Simulation summary

Q: What does DFT-PBEsol give for AlO$_{4}$Os (#14)?
A: The mean separation ⟨d⟩ between aluminum and its 6 closest neighbors is 1.910 Å.

Task: estimate the PBEsol on HSE06 bands + spin-orbit coupling result for chalcopyrite zinc silicon diphosphide (+1% biaxial strain in the (100) plane) (remark: doubtful).
Answer: directionally averaged hole mobility at 300 K 268.7 cm2/V·s, average μ$_{h}$ in the strain plane at 300 K 264.9 cm2/V·s and hole mobility μ$_{h}$ normal to the plane of strain at 300 K 276.1 cm2/V·s
Measurements on unstrained ZnSiP2 (I-42d) find a hole mobility of 25 cm²/(V s) (295 K).

Task: estimate the DFT-HSE06 result for AlSc$_{2}$Zn$_{3}$ (#8).
Answer: mean atomic volume 17.9 Å³/atom

Q: What does PET-OMat-S (machine-learned potential) give for CuHfPdSi$_{2}$ (#119)?
A: The bulk modulus is 155 GPa.

Task: estimate the DFT-r2SCAN result for SrMg4InPd2 (Immm).
Answer: mean separation ⟨d⟩ between indium and its 2 closest neighbors 2.707 Å

Q: What does r2SCAN+SOC give for As$_{2}$BaZr (#194)?
A: The formation energy from the elements is -1.35 eV per atom.

Task: estimate the r2SCAN+D3(BJ) result for BaHfLaO$_{6}$Sc (#146).
Answer: harmonic mean of the directional hole effective masses 2.133 m_0 and highest zone-center phonon frequency of the computed cell 641.3 cm^-1

Task: estimate the PET-OMat-S (machine-learned potential) result for CaPd$_{2}$Sn (#123).
Answer: bulk modulus 81 GPa